With our DFT code (PBEsol), we obtain for Si: silicon with 2 N, 1 Si and 1 H added, in charge state +1, structure b84988 an energy from the start of -1.22 eV.
Calculations on the (0001) facet of Cu3Ca4P3 (space group R3m, rhombohedral) with PET-MAD yield a transition-state energy for splitting N2 by a learned potential, which relaxed the structures of 1.77 eV, an adsorption energy of whole N2 by a learned potential, which relaxed the structures of -1.07 eV and an energy of N2's fragments side by side by a learned potential, which relaxed the structures of 1.71 eV.
With PBE, we obtain for PbBa3O (space group Imma, orthorhombic) (no spin) a volume of 33.6 Å³/atom. Experiment gives PbBa3O (Pm-3m) a volume of 32.54 Å³/atom (diffraction).
With r²SCAN, against HSE06's band edges, we obtain for H in an interstitial position (H(i)) in InZn2AgTe4 (space group I-42m, tetragonal) a defect's donor level, below the conduction-band bottom of 0.52 eV, a defect's acceptor level, above the valence-band top of 0.95 eV and a defect's deepest level, from the nearer band edge of 0.52 eV.
With r²SCAN+rVV10, we obtain for ordered AgBr0.5Cl0.5 (space group P4/mmm, tetragonal) a net magnetic moment of 0.00 μB/atom.
With our DFT code (PBEsol), we obtain for Cu: the Cu(100) surface with 2 Cu and 1 Si added, structure d6f9d0 an energy from the start of -0.48 eV.
With r2SCAN, we obtain for Cu5La4BaO13 (space group P4/m, tetragonal) a largest atomic moment of 0.61 μB, a magnetisation of 0.00 T, a size of the spin polarisation at Fermi level of 0.0 % and a lead of parallel spins over the best other order of -77 meV per magnetic atom.
Calculations on In5RhEr (space group P4/mmm, tetragonal) with r2SCAN (remark: 4f moments left out) yield a net magnetic moment of 0.00 μB/atom.
Calculations on CdTe with a MgTe content of 25%, doped with 10^16.7 Na atoms/cm³ and 10^17.4 O atoms/cm³, after growth at 700 °C with anion share 0 with VASP (PBEsol) yield an acceptor level of 0.0892 eV.
Calculations on P on S's site in MgAu2S2 (space group P41212) with r²SCAN, against HSE06's band edges yield a dopant's acceptor level above the valence-band top of 0.75 eV and a defect's deepest level, from the nearer band edge of 0.75 eV.
Calculations on a crystal of BP grown at anion share 0.7 and a temperature of 1100 °C, with silicon doping of 10^18 per cm³ with our DFT code (r²SCAN) (remark: in holes, at the solubility limit) yield a log10 of the doping limit per cm³ of 17.58.
Calculations on VCoSr2O6 (space group Fm-3m, cubic) with r²SCAN+U yield a formation energy of -2.52 eV/atom.
Calculations on gamma-CuTi (space group P4/nmm, tetragonal) with PBE yield a volume of 14.4 Å³/atom. Experimentally, it has a volume of 14.22 Å³/atom (diffraction).
Calculations on the (110) facet of Sn2Rh (space group I4/mcm, tetragonal) with r2SCAN yield a surface energy of 0.87 J/m2.
Calculations on Mo2N3 (space group C2/m) with r2SCAN yield a volume of 10.0 Å³/atom.
With r²SCAN+rVV10, we obtain for rubidium hexafluoroantimonate (RbSbF6) (space group R-3, rhombohedral) a net magnetic moment of 0.00 μB/atom.
With r²SCAN+rVV10, we obtain for Th4B (space group Pm-3m, cubic) a formation energy of 0.10 eV/atom.
With r²SCAN+rVV10, with faces that a learned potential relaxed and DFT didn't, we obtain for Ni4Y3I (space group P-6m2, hexagonal) a formation energy of a 5 nm particle, from slabs that a learned potential relaxed and DFT didn't of -0.401 eV per atom.
Calculations on the (103) facet of Sn3AuBa (space group I4mm, tetragonal) with PBE yield a surface energy of 0.49 J/m2.
With r2SCAN, we obtain for KLaHfO4 (space group P-421m) a net magnetic moment of 0.00 μB/atom.
Calculations on HfCaN2 (space group R-3m, rhombohedral) with HSE06 yield a computed band gap of 1.46 eV.
Calculations on cesium hexafluoroplatinate(IV) (Cs2PtF6) (space group P-3m1, trigonal) with DD-r²SCANH with spin-orbit coupling yield a computed band gap of 7.68 eV.
Calculations on Y2GeI2 (space group R3m) with r²SCAN+rVV10 yield a volume of 33.0 Å³/atom.
With vdW-DF3-opt2, we obtain for PbGeS2 (space group P21/m, monoclinic) a net magnetic moment of 0.00 μB/atom.